## GaTeCl [Pnnm, No. 58]
r2SCAN+D4 results
density: 4.44 g/cm^3
energy relative to the most stable decomposition products: -54 meV per atom
experiment: GaTeCl (phase not stated): density = 4.17 g/cm³

## HfAs2O7 [R-3, No. 148]
r2SCAN results
atomic volume: 17.0 Å3/atom

## RhO2 [P4_2/mnm, No. 136]
r2SCAN results
remark: the magnetic order is undecided
largest site-resolved magnetic moment: 0.32 μ_B
magnetization: 0.26 T
absolute value of the spin polarization at E_F: 21 %
energy by which FM order is favored over the best competing order: 0.0 meV per magnetic atom

## NdTaO4 [P2_1/c, No. 14]
r2SCAN, of the electrons alone, at long wavelengths results
refractive index (RI): 2.159
Δn: 0.046

## Mg3NiPt2Sn3 [P3m1, No. 156]
r2SCAN results
density: 8.07 g/cm^3
energy relative to the most stable decomposition products: 12 meV per atom
atomisation energy per atom: 4.00 eV/atom
density of states at the Fermi level: 0.44 per eV per atom

## NaSbTe2 [R-3m, No. 166]
HSE06 results
calculated bandgap energy: 1.17 eV
experiment: NaSbTe2 (alloy, Fm-3m): band gap = 0.47 eV

## SrAuSn3 [I4mm, No. 107]
r2SCAN results
atomic volume: 27.8 Å3/atom

## Lu3(BO3)(CO3)3 [R-3c]
r2SCAN results
remark: without LO-TO splitting
top zone-centre optical mode: 1619 1/cm

## VO2F [Pc, No. 7]
at 0 K, PBEsol results
largest clamped electro-optic coefficient: 74.59 pm/V
maximum clamped electro-optic figure of merit n³r: 1042.0 pm/V
max. n³r^S/ε (ε parallel to the field): 46.57 pm/V

## Tl4HgI2Br4 [P4/mnc]
r2SCAN+rVV10 results
formation energy per atom: -0.78 eV/atom

## BaPtP [P-6m2]
PBEsol results
formation energy per atom: -1.07 eV/atom

## Cs2NaInCl6 [Fm-3m]
G0W0 from r2SCAN, before the exciton results
calculated G0W0 band gap without excitonic effects: 6.23 eV

## NaBaCd4As4 [P2/m]
r2SCAN results
density: 5.70 g/cm^3
energy relative to the most stable decomposition products: 43 meV per atom
atomisation energy per atom: 2.44 eV/atom
density of states at the Fermi level: 0.36 per eV per atom

## BaCaBe4As4 [P-3m1, No. 164]
GW (G0W0 from r2SCAN) results
calculated bandgap energy: 0.78 eV

## Lu2Ni2Bi [Cmmm]
r2SCAN results
transport spin polarization (negative if minority spins dominate): 0.0 %
smallest principal plasma frequency: 3.13 eV
max. eigenvalue of the ω_p tensor: 6.11 eV
ρλ product: 15.7 10⁻¹⁶ Ω m²
best-axis ρλ product: 10.3 10⁻¹⁶ Ω m²
ρ × λ (worst-case axis): 25.0 10⁻¹⁶ Ω m²

## MgIr2Al [Fm-3m]
linear response in PBEsol results
electron-phonon coupling strength: 0.11

## Rb4UO5 [I4], temperature: 300
Boltzmann equation in PET-OMat, on a structure that the potential relaxed and DFT didn't results
relative coherence contribution to the lattice thermal conductivity at room temperature (BTE, machine-learned potential): 9 %
four-phonon scattering rate normalized to the total rate for heat-carrying phonons at room temperature (BTE with MLP force constants): 12 %
mean free path above which phonons carry half of the heat at room temperature (Boltzmann transport, machine-learned potential): 21.7 nm

## Y2NiSb4 [P-4m2]
r2SCAN+rVV10 results
density: 6.97 g/cm^3
energy relative to the most stable decomposition products: 33 meV per atom
atomisation energy per atom: 4.40 eV/atom
density of states at the Fermi level: 0.41 per eV per atom

## ordered Cs0.5Rb0.5Cl [Pmma, No. 51]
the Bethe-Salpeter equation (on r2SCAN's bands) results
total oscillator strength f_tot of the first bright exciton: 2.48 per nm³
exciton singlet–triplet splitting: 143.1 meV
oscillator strength f of the lowest-energy bright exciton, maximized over light polarization: 7.4 per nm³
E_b^BSE (lowest singlet exciton): 0.932 eV
energy of the first bright exciton relative to the lowest singlet exciton: 42 meV
offset above S_1 of the lowest singlet exciton that is not optically dark: 42 meV

## LuMgPd2 [P4/mmm, No. 123]
r2SCAN results
density: 9.53 g/cm^3
energy relative to the most stable decomposition products: 4 meV per atom
atomisation energy per atom: 4.39 eV/atom
density of states at the Fermi level: 0.35 per eV per atom

## CrS [C2/c, No. 15]
r2SCAN results
net magnetization: 0.00 Bohr magnetons per atom

## LaZnSbO [P4/nmm, No. 129]
HSE06 results
net magnetization: 0.00 Bohr magnetons per atom

## NaLa(CO3)2 [Pmc2_1, No. 26]
r2SCAN results
bulk modulus K: 39 GPa

## KRhAs [P4/nmm]
r2SCAN results
electrical resistivity at 300 K: 40.1 micro-ohm cm